Simulation summary

* double perovskite barium nickel tungstate: r2SCAN+U volume 13.2 Å³ per atom [experiment: volume 13.11 Å³/atom (diffraction)]
* PtV7 (I4/mmm): r²SCAN volume 13.3 Å³ per atom
* H6SrV2 (P6/mmm): r²SCAN volume 9.8 Å³ per atom
* Al3PS6 (R-3): r²SCAN net moment 0.00 μB per atom
* Ni2P (P-62m): r²SCAN volume 10.9 Å³ per atom [experiment: volume 11.17 Å³/atom (diffraction)]
* PtSnZr (F-43m), temperature: 300: Boltzmann equation in PET-MAD (on a structure that the potential relaxed and DFT didn't) free path beyond which half of the heat is carried at 300 K by the Boltzmann equation in a learned potential 50.5 nm
* InLaRh (P-62m): GGA-PBEsol net moment 0.00 μB per atom
* Cs3GaWO6 (P1), no spin: r²SCAN density 4.66 g/cm³, cohesive energy 4.91 eV/atom